1. PtIn2 [Fm-3m], Au substituting for Pt, 1 in 8: PBEsol DOS near EF (about ±0.4 eV) 0.405 states/eV per atom
2. 3C-carborundum, Sb incorporated on the Si sublattice, substitution level 1/16: r²SCAN (remark: doubtful: it includes the strain energy of another functional's geometry) ΔE_sub 4.5 eV
3. ordered InSb0.25As0.75 [I-42m, No. 121]: PET-MAD-S 1.6 (machine-learned potential) volume 24 Å^3/atom
4. Bi2Te2S [R3m, No. 160]: PBEsol computed lowest direct bandgap 0.522 eV; vs measured: Bi2Te2S (R-3m): band gap 0.22 eV (polycrystal, from the Seebeck coefficient against temperature)
5. skutterudite rhodium triantimonide: LDA heat of formation -0.4 eV per atom; vs measured: formation enthalpy -135.2 kJ/mol (powder, high-temperature direct synthesis calorimetry)
6. (100) IrCu5 surface [C2/m, No. 12], 6.3-Å-thick slab: PBEsol surface energy σ 1.8 J m-2
7. HfTe5, S substituting for Te (next to 2 Hf and 1 Te) in a sheet, 5% S: HSE06 (remark: doubtful: the k-points may have missed a band edge, or a crossing of bands) computed occupied-unoccupied gap 0.041 eV
8. HfTiC2 [R-3m]: LAK DOS near EF (about ±0.4 eV) 0.128 states/eV per atom
9. (11-20) CuAl3 surface [R-3m, No. 166], 4.3-Å-thick slab: PBE mean nearest-neighbour distance 2.648 Å, height difference between the highest and lowest nuclei in the film 2.930 Å, minimum nearest-neighbour distance 2.514 Å
10. PbSe (lead(II) selenide), thin (001)-oriented layer, thickness ~9 Å, Mg replacing the outermost Pb atoms: HSE06 conduction band minimum below the vacuum level 4.6 eV
11. Mo2S2SeTe [P3m1]: rVV10 computed largest energy gap near the Fermi level 0.313 eV, computed occupied-unoccupied gap 0.313 eV
12. (11-20) NiAuSn2 surface [P-3m1, No. 164], 6.3-Å-thick slab: PBE work function 4.3 eV
13. (100) ordered SrHf0.5Ti0.5O3 surface [I4/m, No. 87], 8.4-Å-thick slab: LDA+U (remark: doubtful: it includes the strain energy of another functional's geometry) surface energy σ 1.5 J m-2
14. (001) B1 magnesium selenide surface, 8.2-Å-thick slab: r²SCAN computed bandgap 2.5 eV; vs measured: bulk MgSe (zinc blende, F-43m): band gap 4.05 eV (300 K)
15. hcp nickel [P6_3/mmc, No. 194], neutral O interstitial, 36 atoms per supercell, pure elements as reference: PBE (remark: doubtful) E_f 0.4 eV
16. (11-20) ordered Cs0.5Rb0.5H surface [R-3m, No. 166], 4.4-Å-thick slab: PBE+D3(BJ) VBM depth below vacuum 2.9 eV
17. Ta5Sb4 [I4/m, No. 87]: r2SCAN+rVV10 DOS near EF (about ±0.4 eV) 0.357 states/eV per atom
18. (111) Cu3Au-type MnPt3 surface, 11.2-Å-thick slab: PW91 (remark: doubtful) DOS near EF (about ±0.2 eV) 0.851 states/eV per atom
19. NaNbO3 (sodium niobium oxide) [R3c, No. 161], (11-20) face, 5.5-Å-thick slab: PBEsol mean nearest-neighbour distance 1.970 Å, height difference between the highest and lowest nuclei in the film 4.345 Å, minimum nearest-neighbour distance 1.781 Å
20. Ga3BAs4 [P-43m, No. 215]: HSE06@PBE computed largest energy gap near the Fermi level 1.086 eV, computed occupied-unoccupied gap 1.086 eV
21. AlN [P-6m2], sheet, 3 layers: PBE conduction band minimum below the vacuum level 2.7 eV; vs measured: AlN (phase not stated): electron affinity 1.9 eV (clean surface, approximate)
22. beta-brass (CuZn) [Pm-3m], (110) surface, 6.3 Å film: PBEsol+D3(BJ) DOS near EF (about ±0.2 eV) 0.362 states/eV per atom
23. Sn3PbTe4 [Pm-3m, No. 221], Sb incorporated on the Te sublattice (next to 6 Sn), substitution level 1/16: PBE (remark: doubtful) ΔE_sub 0.6 eV
24. Hf2ZrCN2 [Pm]: PET-OMat-S (machine-learned potential) heat of formation -1.6 eV per atom